DFT results

When α-silicon nitride (shear strain of +3% between the [11̄00] and [0001] directions) is calculated with GFN1-xTB (tight binding) (remark: doubtful), the hole eff. mass (directional harmonic avg.) is 2.400 m_e. We ran DFT-PBEsol on δ′-dititanium nitride ((001) biaxial strain, ε = -0.8%) and found that its ε⊥ (normal to the (001) plane) is 0.453 %. We ran DFT (LDA) on Ca₆CoPdTi₂O₁₂ (R32) (remark: doubtful: it includes the strain energy of another functional's geometry) and found that its formation enthalpy is -2.91 eV/atom. We ran DFT-PBEsol on CdCuZnTe₃ (Imm2) (+1% uniaxial strain parallel to [010]) and found that its volume is 28.6 Å3/atom. When CoAl (cobalt aluminide) (P2₁3) is calculated with DFT-PBEsol, the ρ_calc is 6.077 g cm⁻³, the mean distance to the closest neighbouring atom is 2.361 Å, the lattice parameter a is 4.545 Å and the mean bond length between the Al site and its 13 nearest neighbours is 2.610 Å. Experimentally, CoAl (B2, Pm-3m) has a density of 6.14 g/cm³ (from lattice parameters). We ran HSEsol on Sn4S5TeSe2 (Cm) and found that its calculated lowest direct band-gap energy E_dir is 0.684 eV. We ran DFT-PBE on hexagonal soda ash (remark: doubtful) and found that its hole eff. mass (directional harmonic avg.) is 2.136 m_e. When SrSnCO (P3m1) is calculated with SCAN (remark: doubtful: it includes the strain energy of another functional's geometry), the formation enthalpy is -0.86 eV/atom. When PbSrHf₂O₆ (P4/mmm) is calculated with MACE-MPA-0 (machine-learned potential), the elastic constant C44 is 74.90 GPa, the Poisson's ratio νH in the Hill approximation is 0.272, the longitudinal acoustic velocity (polycrystalline average) is 5.760 km/s, the polycrystalline shear wave velocity is 3.221 km/s and the Debye temperature ΘD from the average sound velocity is 440.1 K. When a sheet of SnSiS2Se2 (-1.2% biaxial strain in its plane) is calculated with SCAN (remark: doubtful), the electron affinity is 5.37 eV. We ran CHGNet 0.3.0 (machine-learned potential) on an atomically thin sheet of PbI₂ (lead diiodide) and found that its lowest zone-centre optic mode frequency (negative when imaginary) is 22.09 cm^-1. When FeSi-type ruthenium monosilicide (P2₁3) is calculated with DFT-HSE06 (remark: doubtful: the step to a band edge, which was taken from another method's bands, may not hold here), the calculated VBM–CBM gap is 0.64 eV. Measurements on it find a band gap of 0.26 eV (electrical transport). We ran DFT-r2SCAN on GaTaO4 (I41/amd) and found that its polycrystalline shear modulus in the Voigt-Reuss-Hill approximation is 85.28 GPa, its VRH Young's modulus is 230.4 GPa, its elastic constant C11 is 461.5 GPa, its elastic constant C12 is 124.7 GPa and its elastic constant C13 is 164.4 GPa. We ran MACE-MPA-0 (machine-learned potential) on TiVO₄ (P2₁/c) ((001) biaxial strain, ε = +1%) and found that its E(ε) − E(0) is 1.981 meV/atom and its mean in-plane stress σ∥ (positive = tensile) is 2.897 GPa. When BaVSe₃ (P6₃/mmc) (AFM, alternating (0001) planes) is calculated with optB88-vdW, the calculated VBM–CBM gap is 0.00 eV. We ran DFT-r2SCAN on white tin (tin) and found that its volume is 27.6 Å3/atom. As measured, it has a volume of 27.05 Å³/atom (diffraction). We ran DFT-PBEsol on MnPt3 (Pm-3m) (on the lattice of MnNi3) and found that its net magnetization is 0.95 μ_B/atom. In the lab, unstrained MnPt3 (Cu3Au type, Pm-3m) shows a saturation moment per atom of 1.03 μB (77 K). We ran DFT (LDA) on Fe₈CN (Fm3̄m) and found that its N(E) within ~0.2 eV of EF is 1.167 states/eV per atom, its spin polarization ratio near the Fermi energy is -53.55 % and its largest atomic spin magnetic moment is 2.969 Bohr magnetons. We ran PET-OMAD-S (machine-learned potential) on HgGa₂As₂ (Cmmm) and found that its formation enthalpy is 0.07 eV/atom. When EuAg₅ (P6/mmm) (biaxially strained by +1% in the (0001) plane, cell otherwise fixed) is calculated with DFT-PBE, the calculated VBM–CBM gap is 0.00 eV. We ran DFT-PBE on HfGeO₄ (hafnium germanate) (Pc) and found that its ρ_calc is 8.149 g cm⁻³, its mean distance to the closest neighbouring atom is 1.886 Å, its lattice parameter a is 4.881 Å, its lattice parameter b is 4.949 Å, its c-axis lattice parameter is 5.350 Å and its lattice parameter β (conventional cell) is 96.45 degrees. We ran revPBE on an atomically thin sheet of FeBi₂Se₄ (under an in-plane biaxial strain of +6%) and found that its net magnetization is 0.57 μ_B/atom. We ran PET-OMat-S (machine-learned potential) on β-brass (CuZn) and found that its polycrystalline shear modulus in the Voigt-Reuss-Hill approximation is 33.03 GPa, its VRH Young's modulus is 90.42 GPa, its elastic constant C11 is 122.7 GPa, its elastic constant C12 is 110.7 GPa, its elastic constant C44 is 83.53 GPa and its Poisson's ratio νH in the Hill approximation is 0.369. Experiment gives it a shear modulus of 36.9 GPa (298 K, Hill average of single-crystal elastic constants, ultrasonic), a C11 of 129.1 GPa (experiment), a C12 of 109.7 GPa (experiment), a C44 of 82.2 GPa (beta-brass, single crystal, 298 K, ultrasonic pulsing) and a Poisson's ratio of 0.356 (298 K, adiabatic, Hill average of single-crystal elastic constants, ultrasonic). Experiment gives CuZn (bcc) a Young's modulus of 98.067 GPa (polycrystal). When cubic SnTiO₃ is calculated with PBE+U, the calculated lowest direct band-gap energy E_dir is 1.477 eV.